{"compound": "Sb₄Te₃", "space_group": "C2/m, monoclinic", "method": "rev-vdW-DF2", "lattice constant a [Å]": 7.509, "lattice constant b [Å]": 4.351, "lattice constant c [Å]": 14.03, "density [g/cm³]": 6.409, "mean distance to the nearest neighbour [Å]": 3.032, "mean distance from Sb to its 3 nearest neighbours [Å]": 2.995}
{"compound": "Ga₂Rh₃La", "space_group": "P6/mmm, hexagonal", "method": "DFT (r2SCAN)", "lattice constant a [Å]": 5.646, "lattice constant c [Å]": 3.801}
{"compound": "scandium monosulfide (ScS)", "space_group": "P6₃/mmc, hexagonal", "system": "point defect Y_Sc, substitution level 1/18", "method": "DFT (PBEsol)", "lattice constant a [Å]": 3.562, "lattice constant c [Å]": 6.396, "mean distance from the doped site to its 6 nearest neighbours [Å]": 2.676, "change in volume per atom [%]": 1.167}
{"compound": "Cd5S3Te2", "space_group": "Cm", "system": "As substituting for S (site 2 of 3), 1 in 9", "method": "DFT (r2SCAN)", "lattice constant a [Å]": 7.518, "lattice constant b [Å]": 4.338, "lattice constant c [Å]": 18.10, "mean distance from the doped site to its 4 nearest neighbours [Å]": 2.598, "change in volume per atom [%]": 0.529}
{"compound": "Ga₅Ru₂Sr", "space_group": "C2/m, monoclinic", "method": "DFT (r2SCAN)", "lattice constant a [Å]": 11.22, "lattice constant b [Å]": 7.121, "lattice constant c [Å]": 3.979, "density [g/cm³]": 7.128, "mean distance to the nearest neighbour [Å]": 2.564, "mean distance from Sr to its 20 nearest neighbours [Å]": 3.567}
{"compound": "iridium dioxide (IrO₂)", "space_group": "Pa-3, cubic", "system": "point defect N_O, substitution level 1/16", "method": "DFT (r2SCAN)", "lattice constant a [Å]": 4.879, "mean distance from the doped site to its 3 nearest neighbours [Å]": 1.940, "change in volume per atom [%]": -0.112}
{"compound": "AlIn₆Sb₇", "space_group": "Cm, monoclinic", "method": "DFT (r2SCAN)", "lattice constant a [Å]": 7.960, "lattice constant b [Å]": 4.596, "lattice constant c [Å]": 26.41}
{"compound": "Ag₄Sr", "space_group": "Fmmm, orthorhombic", "method": "DFT (PBEsol)", "lattice constant a [Å]": 6.070, "lattice constant b [Å]": 6.090, "lattice constant c [Å]": 12.09, "density [g/cm³]": 7.716, "mean distance to the nearest neighbour [Å]": 2.818, "mean distance from Sr to its 16 nearest neighbours [Å]": 3.513}
{"compound": "NiZr₃O", "space_group": "Cmcm, orthorhombic", "system": "point defect Ge_Ni, substitution level 1/6", "method": "DFT (r2SCAN)", "lattice constant a [Å]": 3.386, "lattice constant b [Å]": 10.97, "lattice constant c [Å]": 8.721, "mean distance from the doped site to its 6 nearest neighbours [Å]": 2.732, "change in volume per atom [%]": 1.057}
{"compound": "orthorhombic dicobalt silicide", "method": "DFT (PBEsol)", "lattice constant a [Å]": 4.808, "lattice constant b [Å]": 3.670, "lattice constant c [Å]": 6.972, "experiment": "a = 4.906, b = 3.729, c = 7.09 Å (powder, Guinier X-ray diffraction, on the paper's own axes)"}
{"compound": "A15 IrNb₃", "system": "point defect Lu_Nb, 2.08% Lu doping", "method": "DFT (r2SCAN)", "lattice constant a [Å]": 5.156, "mean distance from the doped site to its 14 nearest neighbours [Å]": 3.029, "change in volume per atom [%]": 0.407}
{"compound": "AlMo₂Nb₂C₃", "space_group": "P6₃/mmc, hexagonal", "system": "point defect W_Mo, 6.25% W doping", "method": "DFT (r2SCAN)", "lattice constant a [Å]": 3.120, "lattice constant c [Å]": 23.67, "mean distance from the doped site to its 3 nearest neighbours [Å]": 2.079, "change in volume per atom [%]": -0.009}